DFT results

With r²SCAN+rVV10, we obtain for HgPt2I6 (space group P21/c) a density of 6.98 g/cm3 and a crystal binding energy relative to isolated atoms of 2.59 eV atom⁻¹.

Calculations on DyAlO3 (dysprosium orthoaluminate) (space group P63cm) with r²SCAN+rVV10 yield a density of 6.82 g/cm3 and an energy above the convex hull of competing phases of 122 meV atom⁻¹. As measured, DyAlO3 (perovskite, Pnma) has a density of 7.702 g/cm³ (from unit-cell volume).

Calculations on CdPoO3 (space group Cc) with r²SCAN+rVV10 yield a computed minimum direct band gap of 3.03 eV.

Calculations on the lithium technetium iodide Li2TcI6 (space group R-3) with r²SCAN+rVV10 yield a volume of 32.2 Å³/atom.

Calculations on antimonselite (antimony(III) selenide) with r²SCAN+rVV10 yield a density of 5.74 g/cm3, an energy above the convex hull of competing phases of -51 meV atom⁻¹ and a crystal binding energy relative to isolated atoms of 3.03 eV atom⁻¹. When it is measured, the density is 5.848 g/cm³ and the cohesive energy is 2.82 eV per atom (heats of formation).

Calculations on K2TiSi3O9 (space group P63/m) with r²SCANh yield a volume of 13.1 Å³/atom. In experiments on K2TiSi3O9 (P63/m), the volume is 13.14 Å³/atom (diffraction).

Calculations on the cobalt thorium iodide CoThI6 (space group P-1) with r²SCAN+U+rVV10 yield a volume of 43.1 Å³/atom.

With r²SCAN+U, we obtain for the magnesium cobalt titanium oxide Mg4Co2TiO8 (space group I4/mmm) a maximum atomic magnetic moment μ_max of 2.58 μ_B, a saturation magnetic polarisation Js of 0.00 T and a FM stabilisation energy against the most favourable competing order of -86 meV per magnetic atom.